First-principles data

Formula  Symmetry  Case  Method  Remark  Result  observed
LuGe₂TaO₆  P4/mmm  -  PBEsol  -  density 7.306 g/cm³; mean distance to the nearest neighbour 2.131 Å; lattice constant a 4.075 Å; lattice constant c 8.175 Å; mean distance from the Lu site to its 6 nearest neighbours 2.072 Å  -
C  -  sheet  PBEsol  without LO-TO splitting  top optical phonon 1579 cm⁻¹  -
Hf4CN3  Cmmm  +1% biaxial strain in the (001) plane  PET-MAD-S 1.6 (machine-learned potential)  -  volume 12.0 Å³ per atom  -
NbTi₃Si₃Ge  Pm  +2% uniaxial strain parallel to [100]  PBEsol  -  longest distance from Ti to its first shell of neighbours 3.132 Å; mean transverse strain -0.416 %  -
39R-SiC  -  -  MACE-MPA-0 (machine-learned potential)  -  volume 10.6 Å³ per atom  SiC (P3m1): volume 10.35 Å³/atom (diffraction)
β-TaNO  -  -4.5% (001) biaxial strain  PET-MAD-S 1.6 (machine-learned potential)  -  volume 10.1 Å³ per atom  unstrained TaNO (P21/c): volume 10.66 Å³/atom (diffraction)
Ag₂ZnSnS₄ (silver zinc tin sulfide)  I4̄2m  +5.4% [110]/[001] shear strain  PBE  -  calculated band gap 0.18 eV  -
CoPdNiSi₆ (cobalt palladium nickel silicide)  P3m1  -  r2SCAN  -  calculated band gap 0.00 eV  -
CdHgSSe  P3m1  -  PET-OMat-S (machine-learned potential)  -  energy of formation -0.40 eV per atom  -
SrAl2TiO6  R32  -  PBE+U  -  mean electron mass 1.22 electron masses  -
Sn3SSe5  R3  -  PBE+D3  doubtful: it includes the strain energy of another functional's geometry  energy of formation -0.38 eV per atom  -
CdSnO₃ (cadmium tin oxide)  C2/m  -1.2% (001) biaxial strain  PBEsol  -  mean electron mass 0.13 electron masses  -
VAsO₅  Pmn2₁  -1.5% (001) biaxial strain  PBE+D3(BJ)  -  lattice constant a 3.542 Å; lattice constant b 4.603 Å; lattice constant c 11.10 Å; density 3.777 g/cm³; mean distance to the nearest neighbour 1.714 Å; shortest distance from O to its first shell of neighbours 1.584 Å  -
Ga₂O₂Se  I4/mmm  -  AM05  -  calculated band gap 0.00 eV  -
Sr₂ZrSnO₆ (strontium zirconium tin oxide)  I4/m  +2% (110) biaxial strain  PBEsol  doubtful  hole mass (harmonic mean over directions) 1.993 m_e  -
TaAl  P4/mmm  +2% uniaxial strain along [001]  PBEsol  -  volume 16.5 Å³ per atom  -
Sc2AlN3  P-3m1  -1.2% uniaxial strain along [0001]  HSE06  -  calculated smallest direct gap 3.025 eV  -
B₂NAs  Pmm2  same cell size and shape as B₂NP  PBE+D3(BJ)  -  mean distance to the nearest neighbour 1.542 Å; mean distance from the As site to its 3 nearest neighbours 1.846 Å  -
hexagonal-diamond Ge  P63/mmc  -  PBE  -  bulk modulus 60 GPa  Ge (Fd-3m): bulk modulus 77.2 GPa
CsAgF₃ perovskite  -  +1.5% (001) biaxial strain  MACE-MPA-0 (machine-learned potential)  -  volume 18.9 Å³ per atom  unstrained CsAgF3 (I4/mcm): volume 17.94 Å³/atom (diffraction)
GaTiTaO6  P42nm  at 7.5 GPa  MACE-MPA-0 (machine-learned potential)  -  volume 10.6 Å³ per atom  -
RuRh  R-3m  -1.5% biaxial strain in the (11-20) plane  PET-OMat-S (machine-learned potential)  -  volume 13.6 Å³ per atom  -
hcp Fe  -  +1.5% (101̄0) biaxial strain  LDA  doubtful  density of states within about 0.2 eV of the Fermi level 1.306 states/eV per atom; mean Fermi velocity 3.549 10⁵ m/s  -
Ti-Rh-Co compound Ti₂Rh₃Co₃  P4̄m2  +1% (001) biaxial strain  CHGNet 0.3.0 (machine-learned potential)  -  energy relative to the unstrained cell 0.735 meV/atom; mean in-plane stress, positive in tension 0.918 GPa  -
kalsilite (KAlSiO₄)  P6₃  -1% (0001) biaxial strain  PBEsol  -  lowest optical phonon at the zone centre (negative if imaginary) 55.27 cm⁻¹; mean electronic relative permittivity 2.494; long-wavelength refractive index (mean over directions) 1.579; birefringence (extraordinary less ordinary index) -0.001  unstrained KAlSiO4 (kalsilite, P63): refractive index 1.541 (at 589 nm), size of the birefringence 0.005 (at 589 nm)
ordered Y₅Ge₁.₅Si₁.₅  P6̄2m  -2.25% [0001] uniaxial strain, lateral dimensions fixed  PBE  -  energy relative to the unstrained cell 5.057 meV/atom; uniaxial stress, positive in tension -2.860 GPa  -
ordered GaTe₀.₇₅S₀.₂₅  Cmmm  -  PET-OMAD-S (machine-learned potential)  without LO-TO splitting  top optical phonon 331 cm⁻¹  -
MgCuZn₂O₄ (magnesium copper zinc oxide)  P3m1  -  SevenNet-l3i5 (machine-learned potential)  -  lowest optical phonon at the zone centre (negative if imaginary) 60.23 cm⁻¹  -
HfTaC₂ (hafnium tantalum carbide)  P4/mmm  at p = 20 GPa  PBEsol  -  density of states within about 0.2 eV of the Fermi level 0.261 states/eV per atom  -
AlCl₃ (aluminum chloride)  C2/m  +0.75% (001) biaxial strain  PBE+D3(BJ)  -  volume 22.8 Å³ per atom  unstrained AlCl3 (C2/m): volume 22.09 Å³/atom (diffraction)
Sb₂S₃  C2/m  +3% (001) biaxial strain  PBE+D3(BJ)  -  lattice constant a 14.46 Å; lattice constant b 3.913 Å; lattice constant c 8.697 Å; density 4.612 g/cm³; mean distance to the nearest neighbour 2.519 Å; shortest distance from Sb to its first shell of neighbours 2.488 Å  unstrained Sb2S3 (Pnma): density 4.562 g/cm³
cubic perovskite BaRuO3  Pm-3m  at 8 GPa  HSEsol  -  largest spin moment on one atom 1.080 μB  -